Calculated properties

r2SCAN gives ZnZrF₆ (space group R-3, no. 148) a volume of 14.4 Å³ per atom. BEEF-vdW gives RuPt (space group Pmma, no. 51) a volume of 14.9 Å³ per atom. PET-OMat-S (machine-learned potential) predicts that Ti₂Ta₃V₃ (space group Immm, no. 71) has a volume of 16.2 Å³ per atom. r2SCAN+D3(BJ)+SOC predicts that La5Cd2Sn (space group I4/mcm) has a volume of 31.6 Å³ per atom. rev-vdW-DF2 predicts that Zr₂NbS₃Te₃ (space group P3m1, no. 156) has a volume of 24.6 Å³ per atom. PET-OMat-S (machine-learned potential) predicts that Mo2Cu3 (space group P4/nmm) has a volume of 13.4 Å³ per atom. r2SCAN gives Ir₂Co₃PtAl₂ (space group Pmmm, no. 47) (-1% biaxial strain in the (001) plane) a volume of 13.0 Å³ per atom. rVV10 predicts that Mo4ReS9Te (space group Cm) has a volume of 19.4 Å³ per atom. OFR2 gives IrAgCuAl₅ (space group P3m1, no. 156) a volume of 15.4 Å³ per atom. PET-OMAD-S+D3(BJ) (machine-learned potential) gives BeCd₆Te₇ (space group R3, no. 146) a volume of 30.9 Å³ per atom. r2SCAN predicts that ordered Mg₀.₂₅Cd₀.₇₅S₀.₂₅Te₀.₇₅ (space group P3m1, no. 156) has a volume of 32.0 Å³ per atom. HSE06 predicts that BaSbO₃ (space group C2/m, no. 12) (+2.25% uniaxial strain along [001]) has a volume of 15.3 Å³ per atom. HSE06 gives CsNa₂P (space group R3m, no. 160) a volume of 34.9 Å³ per atom. r2SCAN gives Ta3Mo5 (space group Imm2) a volume of 16.4 Å³ per atom. r2SCAN gives post-perovskite Al₂O₃ (at 1.5 GPa) a volume of 8.1 Å³ per atom. In experiments on Al2O3 (R-3c) at ambient pressure, the volume is 8.50 Å³/atom (diffraction). r2SCAN+D3(BJ)-ATM gives ordered CuAl₀.₅In₀.₅O₂ (space group R-3m, no. 166) a volume of 11.7 Å³ per atom. PBEsol gives Zr₃Ge₄ (space group Cmcm, no. 63) (+2% biaxial strain in the (100) plane) a volume of 18.7 Å³ per atom. optB88-vdW gives Sr₂MoAgO₆ (space group C2/m, no. 12) (remark: doubtful: it relaxed to a cell whose proportions differ from the given one's by over 8%) a volume of 13.9 Å³ per atom. LDA predicts that TiNbGe₂Si₂ (space group F222, no. 22) has a volume of 14.6 Å³ per atom. r2SCAN predicts that K₂CuAuBr₆ (space group I4/mmm, no. 139) has a volume of 30.7 Å³ per atom. MACE-MPA-0 (machine-learned potential) predicts that MgSc₂Ru (space group P4/mmm, no. 123) has a volume of 20.0 Å³ per atom. r2SCAN+D4 predicts that thiourea (CH₄N₂S) (space group Pnma, no. 62) (at 6 GPa) has a volume of 8.3 Å³ per atom. As measured, CH4N2S (Pnma) at ambient pressure has a volume of 11.27 Å³/atom (diffraction). MACE-MPA-0 (machine-learned potential) predicts that MnPt2Co3 (space group C2/m) has a volume of 13.0 Å³ per atom. EAM (force field) predicts that Ag (space group Fm-3m, no. 225) (+1.5% biaxial strain in the (111) plane) has a volume of 17.4 Å³ per atom. Measurements on unstrained Ag (Fm-3m) find a volume of 17.05 Å³/atom (293 K, diffraction). MACE-MPA-0 (machine-learned potential) predicts that LiLuCl₄ (space group I4₁/a, no. 88) has a volume of 22.5 Å³ per atom. PET-MAD-S 1.6+D3(BJ) (machine-learned potential) predicts that ordered CdS₀.₅Se₀.₂₅Te₀.₂₅ (space group Pmm2, no. 25) has a volume of 28.0 Å³ per atom. r2SCAN gives Cd₃Zn₃S₂Se₄ (space group P3m1, no. 156) a volume of 24.6 Å³ per atom. r2SCAN+D3(BJ) gives C₅N₄ (space group R3c, no. 161) (+3% biaxial strain in the (11-20) plane) a volume of 14.6 Å³ per atom. rVV10 gives NbMn₂Fe (space group P4/mmm, no. 123) a volume of 13.1 Å³ per atom. SevenNet-0 (machine-learned potential) gives cubic LaAlO₃ (space group Pm-3m, no. 221) (+1% biaxial strain in the (001) plane) a volume of 11.2 Å³ per atom. In the lab, unstrained LaAlO3 (Pm-3m) shows a volume of 11.11 Å³/atom (diffraction). r2SCAN gives Al5PtPd2 (space group I4/mmm) a volume of 14.5 Å³ per atom. PET-MAD-S 1.6 (machine-learned potential) predicts that AgIn3Sb3 (space group I4mm) (at 3 GPa) (remark: doubtful: it relaxed to a cell whose proportions differ from the given one's by over 8%) has a volume of 24.1 Å³ per atom.